[DFT-r2SCAN] GeIn2N4Zn (I-42m): rigidity modulus = 72 GPa, elastic modulus = 188 GPa
[DFT-r2SCAN] CdHgTe2 (P-4m2): rigidity modulus = 14 GPa, elastic modulus = 37 GPa
[DFT-r2SCAN] B2 GaRu: rigidity modulus = 103 GPa, elastic modulus = 269 GPa
[DFT-r2SCAN] As2NiTi (Pnma): rigidity modulus = 70 GPa, elastic modulus = 179 GPa
[DFT-r2SCAN] B4HfZr (Pmmm): rigidity modulus = 245 GPa, elastic modulus = 554 GPa; vs experiment: B4HfZr (alloy, P6/mmm): Young's modulus 528.2 GPa (98% dense, micro-indentation)
[DFT-r2SCAN] P12Ru19Th5 (P-62m): rigidity modulus = 104 GPa, elastic modulus = 271 GPa
[r2SCAN+rVV10] Cd(NO3)(OH)·H2O (Pbca): rigidity modulus = 6 GPa, elastic modulus = 18 GPa
[DFT-r2SCAN] Te (P3121): rigidity modulus = 11 GPa, elastic modulus = 27 GPa; vs experiment: shear modulus 16.67 GPa (A8, approximate), Young's modulus 41.2 GPa (291 K)